HfCoNiSi2 in C2/m | r²SCAN | DOS within ~0.4 eV of E<sub>F</sub> 0.586 states/eV per atom
monoclinic Ga<sub>4</sub>In<sub>2</sub>PSb<sub>5</sub> in Pm, No. 6, In-site Cd (next to 4 Sb), substituted fraction x = 1/4 | PBE | DOS within ~0.4 eV of E<sub>F</sub> 0.158 states/eV per atom
trigonal Co<sub>2</sub>PdSi<sub>6</sub> in P-3m1, No. 164, Pd-site Cu, substituted fraction x = 1/4 | r²SCAN | DOS within ~0.4 eV of E<sub>F</sub> 0.223 states/eV per atom
monoclinic Sn<sub>2</sub>HgAg<sub>5</sub> in Pm, No. 6 | r2SCAN+SOC (remark: doubtful: the k-mesh, or the interpolation on it, may be too coarse) | DOS within ~0.4 eV of E<sub>F</sub> 0.243 states/eV per atom
monoclinic NbTaTi<sub>2</sub>Si<sub>8</sub> in Cm, No. 8, neutral vacant Si site (site 5 of 6), cell size N<sub>atoms</sub> = 24 | LDA | DOS within ~0.4 eV of E<sub>F</sub> 0.305 states/eV per atom
rhombohedral ZrHf<sub>3</sub>C<sub>3</sub>N in R3m, No. 160 | AM05 | DOS within ~0.4 eV of E<sub>F</sub> 0.163 states/eV per atom
monoclinic W<sub>2</sub>TiTa in P2/m, No. 10 | PBE | DOS within ~0.4 eV of E<sub>F</sub> 1.067 states/eV per atom
pyrite copper disulphide | PBEsol | DOS within ~0.4 eV of E<sub>F</sub> 0.507 states/eV per atom
cuprostibite (dicopper antimonide), Sb-site Bi, substituted fraction x = 1/8 | PBE | DOS within ~0.4 eV of E<sub>F</sub> 0.306 states/eV per atom
trigonal GeSiCSn in P3m1, No. 156, neutral Sn self-interstitial, cell size N<sub>atoms</sub> = 36 | PBE+D3(BJ) | DOS within ~0.4 eV of E<sub>F</sub> 0.144 states/eV per atom
LiNiO2 in I41/amd, Ge substituting for Ni, 12.5% Ge | PBE | DOS within ~0.4 eV of E<sub>F</sub> 0.330 states/eV per atom | spin polarisation in the vicinity of the Fermi level 2.65 % | total magnetization of the cell 2.046 μ_B | highest spin magnetic moment among all atomic sites 1.398 μ_B
monoclinic Al<sub>5</sub>Co in P2/m, No. 10, neutral vacant Al site (next to 8 Al and 4 Co), cell size N<sub>atoms</sub> = 36 | PBEsol | DOS within ~0.4 eV of E<sub>F</sub> 0.438 states/eV per atom
orthorhombic GaMg<sub>6</sub>Sb in Pmm2, No. 25, Sb-site Bi, substituted fraction x = 1/4 | PBE+D4 | DOS within ~0.4 eV of E<sub>F</sub> 0.434 states/eV per atom
tetragonal Ni<sub>3</sub>Pt<sub>3</sub>CoPd in P-4m2, No. 115, Pt-site Cu (next to 4 Ni, 4 Pd and 4 Pt), doped with 16.7% copper | PBEsol | DOS within ~0.4 eV of E<sub>F</sub> 1.276 states/eV per atom | spin polarisation in the vicinity of the Fermi level -44.57 % | total magnetization of the cell 9.508 μ_B | highest spin magnetic moment among all atomic sites 1.883 μ_B
cubic ZnNi<sub>4</sub>Zr in F-43m, No. 216, neutral vacant Zr site, cell size N<sub>atoms</sub> = 24 | LDA | DOS within ~0.4 eV of E<sub>F</sub> 0.759 states/eV per atom
hexagonal WTaTe<sub>4</sub> in P-6m2, No. 187, W-site Sb, substituted fraction x = 1/4 | rev-vdW-DF2 (remark: doubtful) | DOS within ~0.4 eV of E<sub>F</sub> 0.626 states/eV per atom
trigonal AlGaNAs in P3m1, No. 156, N-site C, substituted fraction x = 1/9 | PBE+D3(BJ) | DOS within ~0.4 eV of E<sub>F</sub> 0.112 states/eV per atom
hcp indium metal | r²SCAN | DOS within ~0.4 eV of E<sub>F</sub> 0.452 states/eV per atom
trigonal Sn<sub>2</sub>SSe<sub>2</sub>Te in P3m1, No. 156, neutral Te antisite on the Se site (site 2 of 2), cell size N<sub>atoms</sub> = 24 | revPBE+D3(BJ) | DOS within ~0.4 eV of E<sub>F</sub> 0.269 states/eV per atom
3R-CaSi2 in R-3m, under -1.2% of biaxial strain in the (0001) plane | PBE (remark: doubtful) | DOS within ~0.4 eV of E<sub>F</sub> 0.212 states/eV per atom
tetragonal SnSrP in P4/nmm, No. 129 | r²SCAN | DOS within ~0.4 eV of E<sub>F</sub> 0.254 states/eV per atom
Na in Im-3m | PBE | DOS within ~0.4 eV of E<sub>F</sub> 0.469 states/eV per atom | isotropically averaged Drude plasma energy 6.018 eV | orientation-averaged ρλ product 14.05 10⁻¹⁶ Ω m²; vs observed: plasma energy = 5.7 eV (by fitting optical data)
copper (Cu) | PBE | DOS within ~0.4 eV of E<sub>F</sub> 0.281 states/eV per atom
trigonal Ge<sub>2</sub>C<sub>3</sub>Si<sub>3</sub> in P3m1, No. 156 | rev-vdW-DF2 | DOS within ~0.4 eV of E<sub>F</sub> 0.146 states/eV per atom
trigonal Al<sub>10</sub>MoW in P312, No. 149, neutral vacant Al site (site 3 of 5), cell size N<sub>atoms</sub> = 36 | LDA (remark: doubtful: the average over energy may be far from the value at the Fermi level itself, and can even change the other way) | DOS within ~0.4 eV of E<sub>F</sub> 0.278 states/eV per atom
Ta4NbN5 in P-6m2, C substituting for N (site 2 of 3), 5% C | PBEsol (remark: doubtful) | DOS within ~0.4 eV of E<sub>F</sub> 0.135 states/eV per atom
gold (Au), substitutional Cu atom, substituted fraction x = 1/27 | LDA (remark: doubtful) | DOS within ~0.4 eV of E<sub>F</sub> 0.336 states/eV per atom
C15 Laves phase V<sub>2</sub>Ta, Ta-site Hf, substituted fraction x = 1/8 | r²SCAN (remark: doubtful) | DOS within ~0.4 eV of E<sub>F</sub> 1.117 states/eV per atom
cubic TlMg<sub>2</sub>Ba in Fm-3m, No. 225, Tl-site Hg, substituted fraction x = 1/8 | PBEsol | DOS within ~0.4 eV of E<sub>F</sub> 0.408 states/eV per atom
trigonal NbZrHfS<sub>6</sub> in P3m1, No. 156, neutral Nb antisite on the Hf site, cell size N<sub>atoms</sub> = 36 | PBE+D3(BJ) | DOS within ~0.4 eV of E<sub>F</sub> 0.345 states/eV per atom
trigonal HfTi<sub>2</sub>CN<sub>2</sub> in P-3m1, No. 164 | PBEsol | DOS within ~0.4 eV of E<sub>F</sub> 0.307 states/eV per atom
monoclinic Sc<sub>3</sub>B<sub>5</sub>As<sub>8</sub> in Pm, No. 6, As-site Se (site 8 of 8), substituted fraction x = 1/16 | PBEsol | DOS within ~0.4 eV of E<sub>F</sub> 0.287 states/eV per atom